formula	space group	system	functional	remark	result	expt.
Bi1 S3 Sb1	Immm	-	GGA-PBE	-	DOS within ~0.2 eV of E_F 0.280 states/eV per atom	-
Pb2HfTiO6	Fm-3m	-	mBJ	-	average electron effective mass 1.11 m_0	-
beta-Ag2Te	P21/c	-	GGA-PBEsol	doubtful	DOS within ~0.4 eV of E_F 0.088 states/eV per atom	-
Mo1 N2 W1	P-3m1	-	vdW-DF-cx	doubtful: it includes the strain energy of another functional's geometry	ΔE relative to the P-6m2 ordered structure (12% unlike pairs) -2.972 meV/atom	-
B2 AuMg	Pm-3m	-	r²SCAN	-	V/N 17.4 Å3/atom	volume = 17.48 Å³/atom (diffraction)
KNaCo4Se4	C2/m	-	SevenNet-l3i5 (machine-learned potential)	-	Hill-averaged shear modulus G_H 13.53 GPa; isotropic Young's modulus in the Voigt–Reuss–Hill (VRH) scheme 36.41 GPa	-
O6 Sn1 Sr2 Zr1	Amm2	-	rigid-ion Morse (force field)	doubtful	bulk modulus K 168 GPa	-
Fe1 Mn1 Ni1 Pd1	Pmmm	fixed FePtPdNi cell	GGA-PBEsol	-	DOS within ~0.2 eV of E_F 1.050 states/eV per atom; ⟨v_F⟩ 3.122 10⁵ m/s; spin polarization near E_F -46.01 %; max. atomic spin moment m_s 3.382 Bohr magnetons	-
In2 N5 Sc2 Y1	Imm2	+1% [100] uniaxial strain, lateral dimensions fixed	GGA-PBE	-	strain energy per atom 1.302 meV/atom; uniaxial stress σ (positive in tension) 3.338 GPa	-
Co1 Ru1	Pm-3m	fixed CoFe cell	r²SCAN	-	DOS within ~0.2 eV of E_F 1.324 states/eV per atom; ⟨v_F⟩ 4.208 10⁵ m/s; spin polarization near E_F 15.80 %; max. atomic spin moment m_s 1.937 Bohr magnetons	-
cubic RbCdCl3	Pm-3m	on the lattice of CsCdCl3	GGA-PBE	-	Poisson's ratio (Voigt–Reuss–Hill average) 0.302; longitudinal wave velocity of the polycrystalline aggregate 3.599 km/s; speed of sound (shear waves, polycrystal) 1.918 km/s; θ_D from the mean sound velocity 205.2 K	-
Pt1 S1 Se1	-	ultrathin sheet	PW91	doubtful	E_vac − E_VBM 6.08 eV	-
Cd3 Se4 Zn1	P-43m	-	HSE06@PBE	-	theoretical E_g 1.56 eV	-
ZrNb3C4	R-3m	+3% biaxial strain in the (0001) plane, other dimensions held	GGA-PBE	-	average nearest-neighbor distance 2.304 angstrom; d_min(Nb–first shell) 2.293 angstrom; maximum first-shell bond length around niobium 2.298 angstrom	-
C1 Si9	I-4	-	r²SCAN	-	V/N 17.6 Å3/atom	-
wurtzite MgTe	P63mc	-	PBE0@PBE	-	theoretical E_g 3.97 eV	band gap = 3.49 eV (β, wurtzite, direct)
C1 Ge1 Si1 Sn1	P3m1	under uniaxial strain of -0.8% in the [11-20] direction	GGA-PBE	-	unit cell dimension a 3.749 angstrom; unit cell dimension c 6.248 angstrom; crystal density 5.080 g/cm^3; average nearest-neighbor distance 2.117 angstrom; d_min(C–first shell) 1.919 angstrom; maximum first-shell bond length around carbon 1.919 angstrom	-
In3AlGa2Se6	-	sheet, +4.8% biaxial strain in its plane	GGA-PBEsol	-	average nearest-neighbor distance 2.586 angstrom; vertical distance between the top and bottom atoms 4.921 angstrom; d_min(Se–first shell) 2.515 angstrom; maximum first-shell bond length around selenium 2.673 angstrom	-
Ge4 Se5 Sn1	R-3m	-	MACE-MPA-0 (machine-learned potential)	-	bulk modulus K 59 GPa	-
Bi2 S3 Sb2 Te3	Cm	+1% (010) biaxial strain	LDA	-	hole eff. mass (directional harmonic avg.) 0.189 m_0	-
NbMoSe4	P-6m2	-	GGA-PBEsol	-	DOS within ~0.2 eV of E_F 0.470 states/eV per atom	-
fcc Ag	-	-	r²SCAN	-	DOS within ~0.2 eV of E_F 0.258 states/eV per atom; ⟨v_F⟩ 14.68 10⁵ m/s; Drude ħω_p (rms average over x, y and z) 9.324 eV; bulk resistivity × MFP, directional mean 8.509 10⁻¹⁶ Ω m²	plasma energy = 9.2 eV (Drude fit with constant interband permittivity)
Ga2SiTe	P3m1	-1% biaxial strain in the (0001) plane	PET-OMat-S+D3(BJ) (machine-learned potential)	-	frequency of the lowest Γ-point optical mode (negative values denote imaginary frequencies) 45.53 1/cm	-
Ge1 Se1	P6_3mc	-	PET-OMat-S (machine-learned potential)	doubtful: it includes the strain energy of another functional's geometry	total-energy difference E − E_Pnma 98.81 meV/atom	-